{"compound": "InZnSr3", "space_group": "Cmcm", "system": "(010) face, slab thickness = 10.8 Å", "method": "GGA-PBEsol", "average distance from each atom to its closest neighbor [angstrom]": 3.355, "distance between the top and bottom atomic planes of the slab [angstrom]": 7.516, "minimum atomic pair distance r_min [angstrom]": 3.331}
{"compound": "Sn2Ru", "space_group": "I4/mcm", "method": "GGA-PBEsol", "density of states N(E) averaged over approximately E_F ± 0.2 eV [states/eV per atom]": 0.685}
{"compound": "Ga5ZnO8", "space_group": "I-4m2", "system": "neutral Vac(O) defect (next to 3 Ga and 1 Zn), periodic cell with 28 atoms", "method": "r²SCAN", "mean outward NN displacement Δr around the defect [angstrom]": -0.174, "maximum host-atom displacement [angstrom]": 0.610}
{"compound": "ZrTiSe4", "space_group": "P2/m", "system": "Bi substituting for Zr, 1 in 4", "method": "MS-B86bl", "remark": "doubtful: it includes the strain energy of another functional's geometry", "ΔE_sub [eV]": 4.07}
{"compound": "Al3In2N5", "space_group": "R3m", "system": "neutral Vac(N) defect (site 4 of 5), periodic cell with 40 atoms", "method": "HSE", "calculated HOMO-LUMO energy gap ΔE_HL [eV]": 0.000, "maximum atom-resolved spin moment [μB]": 0.031}
{"compound": "Pt2Hf2S3Se5", "system": "neutral S(Pt) defect in a sheet, periodic cell with 36 atoms", "method": "GGA-PBEsol", "remark": "doubtful", "EA [eV]": 4.89}
{"compound": "CsBC4N4", "space_group": "C2/c", "system": "Cd(B) defect, 1 of 4 replaced", "method": "r²SCAN", "total spin moment m_s of the cell [μB]": 1, "maximum atom-resolved spin moment [μB]": 0.112}
{"compound": "Ti2Ru4PtAl3", "space_group": "Cm", "method": "GGA-PBEsol", "remark": "doubtful: it relaxed to a cell whose proportions differ from the given one's by over 8%", "density of states N(E) averaged over approximately E_F ± 0.4 eV [states/eV per atom]": 0.366}
{"compound": "Zn2AgBa", "space_group": "R3m", "system": "(11-20) face, slab thickness = 11.2 Å", "method": "LDA", "work function Φ [eV]": 3.24}
{"compound": "SnMgSi2O6", "space_group": "C2/c", "system": "neutral Mg(Sn) defect, periodic cell with 60 atoms", "method": "ωB97X", "calculated widest gap in the density of states around E_F [eV]": 9.531, "calculated HOMO-LUMO energy gap ΔE_HL [eV]": 9.531}
{"compound": "Cu2NiCo", "space_group": "R3m", "method": "PET-OMat-S (machine-learned potential)", "B_0 [GPa]": 168}
{"compound": "IrRu3Hf4", "space_group": "I4/mmm", "system": "(100) face, slab thickness = 4.6 Å", "method": "HISS", "remark": "doubtful: it includes the strain energy of another functional's geometry", "γ_surf [J m⁻²]": 2.38}
{"compound": "PbGeTeO6", "space_group": "P312", "system": "(11-20) face, slab thickness = 10.2 Å", "method": "HISS+SOC", "EA [eV]": 3.95}
{"compound": "AgFeSc2", "space_group": "P4/mmm", "method": "PET-OMat-S (machine-learned potential)", "Hill-averaged shear modulus G_H [GPa]": 35.38, "Young's modulus (Voigt–Reuss–Hill average) [GPa]": 92.47, "C11 [GPa]": 155.7, "C12 [GPa]": 36.18, "C13 [GPa]": 61.21, "C33 [GPa]": 96.88}
{"compound": "AlGa2In4As7", "space_group": "Cm", "system": "neutral Ga(i) defect, 42-atom simulation cell, with respect to the elemental phases", "method": "PET-OMat-S+D3(BJ) (machine-learned potential)", "formation energy [eV]": 1.79}
{"compound": "L12 Rh3Ti", "system": "Au(Rh) defect, 1 of 24 replaced", "method": "rev-vdW-DF2", "density of states N(E) averaged over approximately E_F ± 0.4 eV [states/eV per atom]": 0.842}
{"compound": "SnZn2GeAsSb3", "space_group": "P1", "method": "r²SCAN", "ΔH_f [eV per atom]": -0.10}
{"compound": "Rh4Ru", "space_group": "I4/m", "system": "(001) face, slab thickness = 7.5 Å", "method": "SevenNet-0 (machine-learned potential)", "γ_surf [J m⁻²]": 1.93}
{"compound": "Bi3In8P5", "space_group": "C2", "method": "r²SCAN", "average volume per atom [Å³/atom]": 31.7}
{"compound": "Mg3Ta2TiOs6", "space_group": "Cmmm", "method": "r²SCAN", "density of states N(E) averaged over approximately E_F ± 0.4 eV [states/eV per atom]": 0.707, "Hill-averaged shear modulus G_H [GPa]": 99.05, "Young's modulus (Voigt–Reuss–Hill average) [GPa]": 255.8, "mixing enthalpy with respect to P4/mmm MgTaOs2 and P4/mmm MgTiOs2 [meV atom⁻¹]": -4.102, "Poisson's ratio (Voigt–Reuss–Hill average)": 0.291, "longitudinal wave velocity of the polycrystalline aggregate [km s⁻¹]": 4.774}
{"compound": "PbSnO3", "space_group": "R-3", "observed": "PbSnO3 (Fd-3m): band gap = 2.8 eV (powder, UV-vis diffuse reflectance)", "method": "RS-DDH", "calculated widest gap in the density of states around E_F [eV]": 4.977, "calculated HOMO-LUMO energy gap ΔE_HL [eV]": 4.977}
{"compound": "Cu4Ca3Sr", "space_group": "P3m1", "system": "(11-20) face, slab thickness = 4.2 Å", "method": "HSE", "work function Φ [eV]": 2.94}
{"compound": "Co4Pt5", "space_group": "I4/mmm", "system": "Ga substituting for Pt (next to 8 Co and 4 Pt), 1 in 15", "method": "GGA-PBEsol", "remark": "doubtful", "ΔE_sub [eV]": -1.19}
{"compound": "V4GeSe8", "space_group": "F-43m", "system": "Sb substituting for Ge, 1 in 4", "method": "HSE", "total spin moment m_s of the cell [μB]": 29.01, "maximum atom-resolved spin moment [μB]": 2.015}